Measurements on C6H8N2O2 (P21/c) at ambient pressure find a volume of 9.13 Å³/atom (100 K, diffraction). According to LDA, C6H8N2O2 (space group P21/c, monoclinic) (under 8 GPa) has a mean atomic volume of 6.4 Å³ per atom.
According to LDA, 1T-Sc2CCl2 has an electron band mass of 0.44 m0.
According to HSE12, Sr2Ag2PSb (space group P-6m2, hexagonal) has a stiffness matrix element C44 of 27.31 GPa, a Poisson's ratio (Voigt–Reuss–Hill average) of 0.242, a longitudinal sound velocity v_l (polycrystalline) of 4.041 km s⁻¹, a polycrystalline shear wave velocity of 2.358 km s⁻¹ and an elastic-constant Debye temperature T_D of 262.4 K.
At the HSEsol level, C4H12CuN2O6 (space group C2/c, monoclinic) shows a net spin moment of 0.04 Bohr magnetons per atom.